Calculated properties

Q: What does r²SCAN give for BaCl$_2$H [P2/m, monoclinic]?
A: The density is 3.465 g/cm³, the mean distance to the nearest neighbour is 2.452 Å, the lattice constant a is 5.189 Å, the lattice constant b is 5.232 Å, the lattice constant c is 7.387 Å and the β of the conventional cell is 90.72 °.

Q: What does PBEsol+DMFT give for intermetallic PdAu$_5$ [Cmmm, orthorhombic] (constrained to the NiAu$_5$ lattice)?
A: The calculated band gap is 0.00 eV.

Q: What does OFR2 give for intermetallic BaAl$_2$ [Fd$\bar{3}$m, cubic]?
A: The calculated band gap is 0.00 eV.

Q: What does r²SCANh give for scheelite scandium orthovanadate (-0.75% equibiaxial strain in (001))?
A: The volume is 10.3 Å³ per atom.
Measurements on unstrained ScVO4 (I41/amd) find a volume of 11.79 Å³/atom (296 K, diffraction).

Q: What does HISS give for cadmium magnesium zinc sulfide (CdMgZnS$_3$) [Cc, monoclinic]?
A: The calculated band gap is 3.69 eV.

Task: estimate the HSE result for yttrium aluminum silicide (Y$_2$AlSi$_2$) [Immm, orthorhombic].
Answer: volume 20.2 Å³ per atom
As measured, it has a volume of 20.17 Å³/atom (diffraction).

Task: estimate the HSE result for monoclinic HfO2 [P21/c] (-2.4% uniaxial strain along [100]).
Answer: calculated smallest direct gap 5.848 eV
Experiment gives unstrained HfO2 (monoclinic, P21/c) a smallest direct gap of 5.61 eV (powder, 300 K, diffuse reflectance).

Task: estimate the BEEF-vdW result for Ta3NbAs4 [C2].
Answer: volume 17.7 Å³ per atom